With r²SCAN, we obtain for Ba2Rh2Zn (R-3m) (-0.8% biaxial strain in the (0001) plane) (remark: without LO-TO splitting) a top zone-centre optical mode of 218 1/cm.
Calculations on Zn3Cd2S2Se3 (No. 44) (+1.5% equibiaxial strain in (001), other strain components zero) with r²SCAN yield a nearest-neighbor distance averaged over all atoms of 2.488 Å, a distance from selenium to the closest atom in its first coordination shell of 2.481 Å and a maximum distance from Se to its first-shell neighbors of 2.652 Å.
With vdW-DF3-opt2, we obtain for PtMo (No. 51) (shear strain of +1.2% between the [010] and [001] directions) a calculated energy band gap of 0.00 eV.
With MACE-MPA-0 (machine-learned potential), we obtain for Be2CdZn2S5 (R3m) (+2% biaxial strain in the (11-20) plane) a V/N of 19.4 Å³/atom.
Calculations on SnZrC2 (No. 156) with PET-OMAD-S (machine-learned potential) yield a V/N of 16.1 Å³/atom.
With GGA-PBEsol, we obtain for zinc blende MgSe (No. 216) a V/N of 26.2 Å³/atom.
With GGA-PBEsol, we obtain for Ba-I an elastic stiffness coefficient c44 of 11.28 GPa, a ν_VRH of 0.213, an aggregate compressional wave velocity VP of 2.120 km s⁻¹, a transverse sound velocity vt of the polycrystalline aggregate of 1.280 km s⁻¹ and a Debye temperature from elastic constants of 108.8 K. As measured, Ba (Im-3m) has a C44 of 10 GPa (bcc), a Poisson's ratio of 0.28 (bcc), a longitudinal speed of sound of 2080 m/s (bcc, 293 K), a transverse speed of sound of 1160 m/s (W type (bcc)) and a Debye temperature of 110 K (compiled low-temperature limit).
With r²SCAN-L, we obtain for InZr2B2 (No. 65) a DOS near EF (about ±0.2 eV) of 0.346 states/eV per atom.
With GGA-PBEsol, we obtain for Ti2Sc2O7 (No. 12) a total (electronic + ionic) dielectric constant of 16.1.
Calculations on Zn2Mg2STe3 (No. 25) (+2% strain applied along the [100] axis) with PET-MAD-S 1.6 (machine-learned potential) yield a strain-induced change in total energy of 1.891 meV/atom and an axial stress under uniaxial loading (tensile positive) of 1.034 GPa.
Calculations on BiAu3Na2KSb (No. 160) with HSE yield a formation energy per atom of -0.41 eV/atom.
With r²SCAN+rVV10, we obtain for Cs2KCuF6 (Fm-3m) (-0.8% biaxial strain in the (111) plane) a V/N of 17.3 Å³/atom.
Calculations on TiZrSr2O6 (No. 12) (biaxial ε∥ = +1.6%, (001) plane) with GGA-PBEsol yield a calculated energy band gap of 2.57 eV.
With rVV10, we obtain for Al2Se2S (No. 8) (remark: doubtful) a conduction-band effective mass of 0.37 m₀.
Calculations on Ga3AlBa2O8 (No. 1) with r²SCAN yield a V/N of 15.6 Å³/atom.
Calculations on Ag6N2O6SeS (No. 146) with SevenNet-l3i5+D3(BJ) (machine-learned potential) yield a V/N of 14.5 Å³/atom.
Calculations on Sr2MoO5 (C2) (at 6 GPa) with GGA-PBEsol (remark: without LO-TO splitting) yield a top zone-centre optical mode of 809 1/cm.
With PET-OMat-S (machine-learned potential), we obtain for NiAu2CuSn2 (Immm) (+2.25% uniaxial strain along [001]) a strain-induced change in total energy of 2.772 meV/atom and an axial stress under uniaxial loading (tensile positive) of 2.164 GPa.
Calculations on PtPdSr2H8 (No. 12) with MACE-MPA-0 (machine-learned potential) yield a transverse sound velocity vt of the polycrystalline aggregate of 1.941 km s⁻¹ and a Debye temperature from elastic constants of 276.4 K.
Calculations on Ti6O (No. 162) (biaxial ε∥ = -2%, (11-20) plane) with HSE (remark: without LO-TO splitting) yield a top zone-centre optical mode of 541 1/cm.
Calculations on BaSr3Cd2Sb4 (Cm) with GGA-PBEsol yield a V/N of 33.9 Å³/atom.
Calculations on RhNbTaTi (No. 216) with HSE (remark: doubtful: it includes the strain energy of another functional's geometry) yield a formation energy per atom of -0.40 eV/atom.
With PET-OMat-S (machine-learned potential), we obtain for InBiS3 (No. 11) a formation energy per atom of -0.45 eV/atom.
With PBEsol+D3(BJ), we obtain for Cd2Hg2Se2STe (Pm) a V/N of 28.0 Å³/atom.
With r²SCAN, we obtain for Bi2OS2 (No. 72) (shear strain of +4.5% between the [100] and [001] directions) a strain-induced change in total energy of 1.142 meV/atom and a shearing stress (τ) of 0.786 GPa.
Calculations on GaIr2Nb (No. 139) with HSE yield a lowest Γ-point phonon frequency excluding acoustic modes (imaginary reported as negative) of 120.4 1/cm.
Calculations on HgBeGe2P4 (No. 82) with LDA yield a calculated minimum direct band gap of 0.984 eV.
Calculations on IrNiSi (P42/mmc) with GAM yield an elastic stiffness coefficient c33 of 396.9 GPa, an elastic stiffness coefficient c44 of 73.44 GPa, a ν_VRH of 0.315, an aggregate compressional wave velocity VP of 5.399 km s⁻¹, a transverse sound velocity vt of the polycrystalline aggregate of 2.808 km s⁻¹ and a Debye temperature from elastic constants of 391.6 K.
With PET-OMat-S (machine-learned potential), we obtain for FeTeSe (Pmn21) a bulk modulus B of 114 GPa.
Calculations on In4As2PSb (No. 82) (biaxial ε∥ = +1%, (001) plane) with r²SCAN yield a strain-induced change in total energy of 1.385 meV/atom and an avg. in-plane stress (+ = tension) of 0.748 GPa.
With LDA, we obtain for ZrIn2Cl6 (No. 164) an average electronic part of the relative permittivity of 4.141 and a long-wavelength refractive index n∞ averaged over polarisation directions of 2.035.
With r²SCAN, we obtain for Al3CdN (No. 221) a lowest Γ-point phonon frequency excluding acoustic modes (imaginary reported as negative) of 117.6 1/cm.